Calculated properties

Compound	Space group	Case	measured	Method	Remark	Result
SbTe₃Tl₃	R3m, #160	-	-	MACE-MPA-0 (machine-learned potential)	doubtful: it relaxed to a cell whose proportions differ from the given one's by over 8%	B_0 13 GPa
PtSiTi	Pnma, #62	(001) plane strained biaxially by -1.5%	-	PET-MAD-S 1.6 (machine-learned potential)	-	strain energy 6.224 meV atom⁻¹; mean in-plane stress (negative in compression) -4.588 GPa
L12 InPt₃	Pm3̄m, #221	-	volume = 15.86 Å³/atom (diffraction)	CHGNet 0.3.0 (machine-learned potential)	-	volume per atom 16.6 A^3/atom
Te₃V₂	R3̄, #148	(0001) plane strained biaxially by +2%	-	optB86b-vdW	-	electronic DOS in a window of about ±0.2 eV centered on the Fermi energy 1.012 states/eV per atom; degree of spin polarisation around E_F 90.17 %; largest local magnetic moment (spin contribution) 2.069 Bohr magnetons
beta-Mo₂O₈Zr	-	-	volume = 13.00 Å³/atom (diffraction)	vdW-DF-cx	-	volume per atom 13.0 A^3/atom
AgCl₆Cs₂Y	P4/mmm, #123	-	-	PBE	-	volume per atom 34.0 A^3/atom
Na₄PdPt	R3̄m, #166	-	-	PBEsol	-	formation energy from the elements 0.20 eV atom⁻¹
CGe₂SeTe₅	P3m1, #156	-	-	vdW-DF-cx	doubtful: the average over energy may be far from the value at the Fermi level itself, and can even change the other way	electronic DOS in a window of about ±0.2 eV centered on the Fermi energy 0.199 states/eV per atom
ordered W₀.₅Mo₀.₅Se₂	P6̄m2, #187	(0001) plane strained biaxially by -2.4%	-	LDA	-	strain energy 18.37 meV atom⁻¹; mean in-plane stress (negative in compression) -6.343 GPa
Cl₂Co	-	ultrathin sheet, +3.6% equibiaxial in-plane strain	-	r2SCAN	-	ionisation energy 7.12 eV
Hf₂O₆Zr	P3̄m1, #164	-	-	PBE	-	directionally averaged hole effective mass (harmonic mean) 0.720 m_0
WMoTeSe3	P1	+2% uniaxial strain along [001], other dimensions held	-	GLLB-SC	-	directionally averaged hole effective mass (harmonic mean) 1.080 m_0